* CrB-type ZrPd: r²SCAN V/N 19.0 Å³/atom
* four-coordinate vacancy with two Ti neighbors in ZrO2 at a relative chemical potential Δμ(O) of −4.15 eV: VASP (PBEsol, Makov-Payne) (remark: Fermi level 2 eV below the conduction edge) defect formation energy (DFE) 0.00159 eV
* rhombohedral WS2: HSE06 theoretical E_g^dir 2.30 eV [experiment: smallest direct gap = 2.06 eV (3R, 77 K, A exciton transition energy, exciton binding not added)]
* LaNiCu4 (space group Cmmm): r²SCAN E_f -0.17 eV per atom [experiment: LaNiCu4 (P6/mmm): formation enthalpy = -93.3 kJ/mol (298 K)]
* rhombohedral RbNb(BO3)2 (space group No. 166): r²SCAN net spin moment 0.00 μB/atom
* Si–CH2–Si dimer with HO on the left and CN on the right at −1% applied strain: VASP (PBE, initial state) Si 2p XPS shift of the right-hand atom 0.48 eV
* YbMgNi4 (space group F-43m): r2SCAN+rVV10 net spin moment 0.24 μB/atom
* orthorhombic CaScGa2 (space group No. 59): PBE E_f -0.50 eV per atom
* rhombohedral Zn2GaAl3O8 (space group No. 166): r²SCAN theoretical E_gap 4.34 eV
* beta-LiAlH4: HSE06 theoretical E_g^dir 5.02 eV
* K4CaI6 (space group R-3c): r2SCAN+rVV10 density 3.49 g cm⁻³, formation energy ΔE_cp relative to the most competing phases 14 meV/atom, cohesive energy (E_coh) 3.06 eV per atom
* 20 µm of 3C-BP, doped to 3e15 cm⁻³: PBE electron-phonon scattering with PBE bands corrected to HSE06, in an energy-diffusion equation drift velocity of electrons at the breakdown electric field 1.33 10⁷ cm/s
* CsLaSe2 (space group R-3m): DD-RSH-CAM with spin-orbit coupling theoretical E_gap 3.32 eV
* Ca2ZnN2 (space group I4/mmm): r2SCAN+rVV10 net spin moment 0.00 μB/atom
* tetragonal WO3 (space group P4/ncc): r²SCAN V/N 13.5 Å³/atom [experiment: volume = 13.74 Å³/atom (diffraction)]
* SmCo2Si2 (space group I4/mmm), interstitial H: r²SCAN (remark: 4f moments left out) binding energy of an extra hydrogen atom to the host lattice -0.16 eV, relaxation volume of one H interstitial 3.5 Å3, difference in total cell magnetic moment (with minus without one interstitial H atom) 1.38 μ_B